Calculated properties

Formula & Symmetry & System & Method & Remark & Result & experiment \\
\hline
L12 TiRh₃ & - & uniaxially strained by +1.5% along [111] & PET-MAD-S 1.6 (machine-learned potential) & - & E(ε) − E(0) 3.726 meV/atom; uniaxial stress (+ tensile, − compressive) 5.601 GPa & - \\
monoclinic SrGa₂O₄ & P2₁ & - & DFT (PBEsol) & - & ΔEf -2.3 eV per atom & - \\
monoclinic BaAg₂SiTe₂SSe & Cm & - & r2SCAN+D3(BJ) & doubtful: it includes the strain energy of another functional's geometry & ΔEf -0.8 eV per atom & - \\
RuIr3 & I4/mmm & - & optPBE-vdW & - & density of states within about 0.2 eV of the Fermi energy 0.983 states/eV per atom; mean Fermi velocity ⟨vF⟩ 6.031 10⁵ m/s & - \\
Ga2Te3 & Cc & - & HSE12 & - & calculated minimum direct band gap 1.685 eV & - \\
monoclinic Mg₂AlGaAs₂O₂ & Pc & - & DFT (PBEsol) & doubtful & static dielectric constant ε0 14 & - \\
CsKBi2O4 & C2 & - & DFT (PBEsol) & - & directional harmonic mean hole mass ⟨1/mh*⟩⁻¹ 1.805 m₀; VRH shear modulus G 10.04 GPa; Young's modulus E in the Hill approximation 26.08 GPa; Poisson's ratio (Hill) 0.298; longitudinal sound velocity vl (polycrystalline) 2.373 km s⁻¹ & - \\
tetragonal AlGa₂PSb₂ & I4̄m2 & - & DFT (r2SCAN) & - & me* 0.20 m₀ & - \\
CdTe & R3m & - & DFT (PBEsol) & - & ρ 5.832 g cm⁻³; average nearest-neighbour interatomic distance 2.809 Å; a-axis length 4.588 Å; c lattice constant 67.47 Å; average of the 4 shortest interatomic distances from the Te site 2.810 Å & CdTe (cubic, F-43m): density 5.86 g/cm³ \\
rhombohedral In₆GaAlAs₈ & R3m & - & PET-OMAD-S (machine-learned potential) & - & min. optical phonon freq. at Γ (imag. as negative) 22.18 1/cm; lattice thermal conductivity at room temperature, averaged over x, y and z 11.41 W/mK; κL (⊥ c, 300 K) 12.75 W/mK; c-axis phonon thermal conductivity κph at room temperature 8.747 W/mK; mean κ_lat of the monoisotopic crystal at room temperature 11.44 W/mK & - \\
trigonal Hf₃SSe₅ & P3m1 & at 2 GPa & HSE06+D3(BJ) & - & calculated minimum direct band gap 1.991 eV & - \\
monoclinic Y₂ZnAl₆ & C2/m & - & hybrid DFT (HSE06) & - & calculated VBM–CBM gap 0.0 eV & - \\
orthorhombic Mg₂ZnSi & Amm2 & - & DFT (r2SCAN) & - & resistivity ρ at 300 K 10 uOhm cm & - \\
CuSnBi & F-43m & - & DFT (PBEsol) & without LO-TO splitting & ω_max(Γ) 112 1/cm & - \\
monoclinic NiP₂ & - & ε_biax = +1.5% in the (010) plane & DFT (PBEsol) & without LO-TO splitting & ω_max(Γ) 448 1/cm & - \\
triclinic HgHI & P1 & - & HSE06+D3(BJ) & - & calculated minimum direct band gap 2.737 eV & - \\
triclinic Rb₃LuBrCl₅ & P1 & - & DFT (PBEsol) & - & ΔEf -2.1 eV per atom & - \\
orthorhombic TiPt₅ & Cmmm & - & hybrid DFT (HSE06) & without LO-TO splitting & ω_max(Γ) 224 1/cm & - \\
orthorhombic Sc₂GaN₃ & Immm & ε_biax = +1.2% in the (001) plane & hybrid DFT (HSE06) & - & calculated VBM–CBM gap 2.0 eV & - \\
NBrCl & P-1 & +2.4% biaxial strain in the (100) plane & MS-PBEl & - & calculated minimum direct band gap 2.451 eV & - \\
rhombohedral Ca₂AgO₆I & R3 & - & DFT-LDA & doubtful & directional harmonic mean hole mass ⟨1/mh*⟩⁻¹ 3.985 m₀ & - \\
SrPb4Se5 & Immm & - & B3LYP & - & calculated VBM–CBM gap 1.9 eV & - \\
pyrite-type GeN2 & Pa-3 & - & DFT (r2SCAN) & - & a-axis length 4.678 Å; ρ 6.529 g cm⁻³; average nearest-neighbour interatomic distance 1.639 Å & a = 4.67 Å \\
tetragonal Ta₂Co & I4/mcm & ε_biax = +1% in the (110) plane & DFT (r2SCAN) & doubtful: the average over energy may be far from the value at the Fermi level itself, and can even change the other way & density of states within about 0.2 eV of the Fermi energy 0.858 states/eV per atom & - \\